ordered MgSn0.5Si0.5N2 (space group No. 82), (100) slab, slab thickness = 9.5 Å
functional: PBE+D3
IP: 5.12 eV

AlCu (space group No. 166), neutral Al antisite on the Cu site, 32-atom host supercell, Cu-rich regime
functional: PET-OMat-S (machine-learned potential)
energy of formation: 0.58 eV

NiFe (space group No. 166)
functional: GGA-PBEsol
total magnetic moment per atom: 1.56 μB per atom
expt.: Fe0.5Ni0.5 (alloy, Fm-3m): saturation moment per atom 1.65 μB (magnetisation)

CoMn (space group No. 221), (110) slab, slab thickness = 6.0 Å
functional: GGA-PBEsol
E_vac − E_F: 4.80 eV

ordered Mg0.5Cd0.5SnO3 (space group No. 146), Al-on-Sn substitution (site 1 of 2), site fraction 1/8
functional: r2SCAN+D3(BJ)
total spin magnetic moment of the cell: 1 Bohr magnetons
maximum site-projected spin moment: 0.113 Bohr magnetons

SnSi5Ge6 (space group No. 115)
functional: GGA-PBE
formation energy: 0.06 eV atom⁻¹

ordered Zn0.5Hg0.5S0.5Te0.5 (space group No. 156)
functional: Stillinger-Weber (force field)
remark: doubtful: the cell and its end members may not have kept one structure
mixing enthalpy with respect to P3m1 Zn2STe and P3m1 Hg2STe: -12.76 meV/atom

beta-Si3N4 (space group P63/m), Ga substituting for Si, 1 in 12
functional: GGA-PBE
remark: doubtful: the moment doesn't fit the electron count, so bands are partly filled on this k-mesh
total spin magnetic moment of the cell: 0.730 Bohr magnetons
maximum site-projected spin moment: 0.140 Bohr magnetons

spinel CdRh2O4
functional: DFT-LDA
remark: doubtful: it includes the strain energy of another functional's geometry
formation energy: -1.05 eV atom⁻¹

ordered MgAl0.5In0.5 (space group No. 10), Zn-on-Al substitution, site fraction 1/8
functional: GGA-PBEsol
density of electronic states g(E) within roughly 0.4 eV on either side of the Fermi level: 0.394 states/eV per atom

monoclinic zirconia (space group No. 14), (001) slab, slab thickness = 10.4 Å
functional: HSE06@PBE
E_vac − E_CBM: 2.76 eV
expt.: ZrO2 (phase not stated): electron affinity 2.07 eV

rutile titanium dioxide, (100) slab, slab thickness = 9.2 Å
functional: DFT-LDA
E_vac − E_CBM: 5.65 eV
expt.: TiO2 (rutile, P42/mnm): electron affinity 4 eV (single crystal, vacuum-reduced n-type, derived using Au work function 4.9 eV, Au Schottky barrier height)